First-principles data

formula  symmetry  case  method  remark  result  lab value
Zr4In2BO  P-3m1, #164  -  GGA-PBEsol  -  density of states at the Fermi level 0.466 states/eV per atom  -
TiWC2  R-3m, #166  -  rev-vdW-DF2  -  density of states within about 0.2 eV of the Fermi level 0.353 states/eV per atom  -
wurtzite cadmium(II) telluride  P63mc, #186  -  HSE06@PBE  -  theoretical smallest direct gap 1.484 eV  CdTe (P63mc): band gap = 1.47 eV (film, UV-Vis absorption)
Ge4N4OS  Cm, #8  -2% biaxial strain in the (001) plane  HSE06@PBE  -  theoretical smallest direct gap 4.329 eV  -
CaTiO2Te  P3m1, #156  -  MACE-MPA-0 (machine-learned potential)  -  lowest optical phonon at the zone centre (negative if imaginary) 106.5 cm⁻¹  -
Sc2GaAlO6  R3, #146  -  MACE-MPA-0 (machine-learned potential)  without LO-TO splitting  highest zone-center phonon 655 cm-1  -
ZrCo6Ge3Si3  P-6m2, #187  at 1.5 GPa  optB88-vdW  -  theoretical band gap 0.00 eV  -
strontium zirconium selenide  P63/mmc, #194  at 0.5 GPa  r²SCAN  doubtful  density of states within about 0.2 eV of the Fermi level 0.103 states/eV per atom  -
Ag6SbBi  P-6m2  on the lattice of Na6SbBi  GGA-PBE  -  mean distance to the nearest neighbour 3.031 Å; mean distance from the Ag site to its first shell of neighbours 3.426 Å  -
ordered Sr0.5Ca0.5Mg2  P63mc, #186  -  GGA-PBEsol  -  lattice constant a 6.310 Å; lattice constant c 10.10 Å; density 2.146 g/cm³; mean distance to the nearest neighbour 3.286 Å  -
cubic lead zirconium oxide  -  -  WC  doubtful  hole mass (harmonic mean over directions) 1.639 m_e  -
TaV2MoO6  R3, #146  +1% uniaxial strain along [0001]  GGA-PBE  -  mean transverse strain -0.438 %  -
AlSn2N  P63/mmc, #194  -  GGA-PBE  -  formation energy 0.41 eV/atom  -
B3PAsSb  P3m1, #156  -  PET-MAD-S 1.6 (machine-learned potential)  -  lowest optical phonon at the zone centre (negative if imaginary) 104.0 cm⁻¹  -
R-phase bismuth iron oxide  -  +3% biaxial strain in the (0001) plane  HSEsol  -  theoretical smallest direct gap 3.209 eV; largest spin moment on one atom 4.125 μB  unstrained BiFeO3 (R3c): ordered moment = 3.8 μB (for Fe, approximate)
ScAlIn2N4  P2/m  -2% biaxial strain in the (001) plane  HSE  -  theoretical smallest direct gap 2.531 eV  -
BaGeAs2  P3m1, #156  -  GGA-PBE  -  mean Fermi velocity 2.281 10⁵ m/s  -
SrCuOS  Cmcm, #63  -  MACE-MPA-0 (machine-learned potential)  -  lowest optical phonon at the zone centre (negative if imaginary) 49.55 cm⁻¹  -
Cs2ZnSeSO6  R-3m  R-3m order with 0% unlike pairs  PBE+D3(BJ)  -  volume 17.6 Å³/atom  -
CoNiGeSi  P21  +1.6% biaxial strain in the (001) plane  GGA-PBE  -  longest distance from Ni to its first shell of neighbours 2.861 Å; strain normal to the (001) plane -1.608 %  -
W4Mo2Ir3Ag3  Pm  -  PET-OMAD-S (machine-learned potential)  -  formation energy 0.21 eV/atom  -
Ce2NbVO8  I-4, #82  -  optB88-vdW  doubtful  density of states within about 0.4 eV of the Fermi level 0.764 states/eV per atom; spin polarisation near the Fermi level 88.12 %  -
beta-pyrochlore CsOs2O6  -  +1.5% biaxial strain in the (001) plane  r²SCAN  -  density of states within about 0.4 eV of the Fermi level 0.620 states/eV per atom; energy relative to the unstrained cell 5.077 meV/atom; mean in-plane stress, positive in tension 3.853 GPa  -
VMo3P4  Pmm2  +2% uniaxial strain along [001]  GGA-PBE  -  lattice constant a 3.203 Å; lattice constant b 6.341 Å; lattice constant c 5.688 Å; density 6.650 g/cm³; mean distance to the nearest neighbour 2.439 Å; shortest distance from P to its first shell of neighbours 2.423 Å  -